{"formula": "cubic Lu2Ac3Al3O12", "sg": "#230", "xc": "r²SCAN", "E_form [eV atom⁻¹]": -3.61}
{"formula": "hexagonal ScTaN2", "sg": "#194", "xc": "r²SCAN", "density ρ [g cm⁻³]": 9.84, "decomposition energy ΔEd (compound minus competing phases) [meV/atom]": -77, "cohesive energy of the solid [eV atom⁻¹]": 7.23}
{"formula": "orthorhombic Ba5NiCu4", "sg": "#63", "xc": "r²SCAN", "net magnetization [μB/atom]": 0.00}
{"formula": "cubic ScFeRh2", "sg": "#225", "case": "neutral vacancy on the iron sublattice, Fe-rich regime", "xc": "r²SCAN", "formation enthalpy [eV]": 1.04}
{"formula": "tetragonal ThSiS4(110) slab", "sg": "#122", "xc": "PBEsol", "surface energy γ [J/m^2]": 0.46}
{"formula": "Li2PaBr6", "sg": "Pnnm", "xc": "r²SCAN+rVV10", "incompressibility [GPa]": 22}
{"formula": "orthorhombic Sc3Mg6ReAu8Sn9", "sg": "#44", "xc": "r²SCAN", "mean atomic volume [Å^3/atom]": 22.4}
{"formula": "Hf6Ga3Ge6SiTe2", "sg": "I-4m2", "xc": "r²SCAN+rVV10, for its lowest face", "surface energy γ [J/m^2]": 0.31, "WF [eV]": 4.90}
{"formula": "La4Zn2O", "sg": "I4/mmm", "xc": "r²SCAN+rVV10", "incompressibility [GPa]": 60}
{"formula": "orthorhombic Fe2AlB2", "sg": "#55", "xc": "r²SCAN", "incompressibility [GPa]": 242, "measured": "Fe2AlB2 (Cmmm): bulk modulus = 162.4 GPa (298 K, mechanical resonance)"}
{"formula": "tetragonal Fe6CoPd(001) slab", "sg": "#123", "case": "slab: large", "xc": "r²SCAN", "r²SCAN adsorption energy of H [eV]": -0.31, "r²SCAN adsorption energy of N [eV]": -1.43, "r2SCAN-calculated ΔΔE_ads(H − N) [eV]": 1.12}
{"formula": "NiCo3Sn6Te6", "sg": "R-3", "case": "(10-11) surface, slab: large", "xc": "r²SCAN", "DFT-r2SCAN NH3 adsorption energy [eV]": -0.84}
{"formula": "hexagonal Mg2WMoN4(10-13) slab", "sg": "#187", "xc": "r²SCAN", "remark": "may be polar", "surface energy γ [J/m^2]": 2.85}
{"formula": "rhombohedral Rb3SrIO6", "sg": "#146", "xc": "r²SCAN", "mean atomic volume [Å^3/atom]": 19.1}
{"formula": "monoclinic OsSi2P4", "sg": "#7", "xc": "r²SCAN", "incompressibility [GPa]": 153}
{"formula": "monoclinic Zr5CN4", "sg": "#12", "xc": "r²SCAN", "E_form [eV atom⁻¹]": -1.78}
{"formula": "orthorhombic CuInSnS4", "sg": "#74", "xc": "r²SCAN", "E_form [eV atom⁻¹]": -0.59}
{"formula": "tetragonal Sc2Ru4SnTe(112) slab", "sg": "#123", "xc": "r²SCAN", "surface energy γ [J/m^2]": 1.77}
{"formula": "TiRh6Be5", "sg": "Cmmm", "case": "(010) surface", "xc": "RPBE", "RPBE adsorption energy of O [eV]": -0.78, "RPBE adsorption energy of N [eV]": -0.36, "difference in energy of adsorption (N minus O) at the GGA-RPBE level [eV]": 0.41}
{"formula": "rhombohedral Ba2YBiO6", "sg": "#148", "xc": "HSE06", "computed E_gap [eV]": 3.99}
{"formula": "orthorhombic LaReB4(010) slab", "sg": "#55", "xc": "r²SCAN+rVV10", "work function Φ [eV]": 3.31}
{"formula": "Sr3AlN3", "sg": "P21/c", "xc": "HSE06", "computed E_gap [eV]": 2.92}
{"formula": "LaNi2H6", "sg": "P6/mmm", "xc": "r²SCAN", "modulus of rigidity [GPa]": 60, "elastic modulus (E) [GPa]": 150}
{"formula": "orthorhombic Sc2Si", "sg": "#62", "xc": "r²SCAN", "net magnetization [μB/atom]": 0.61}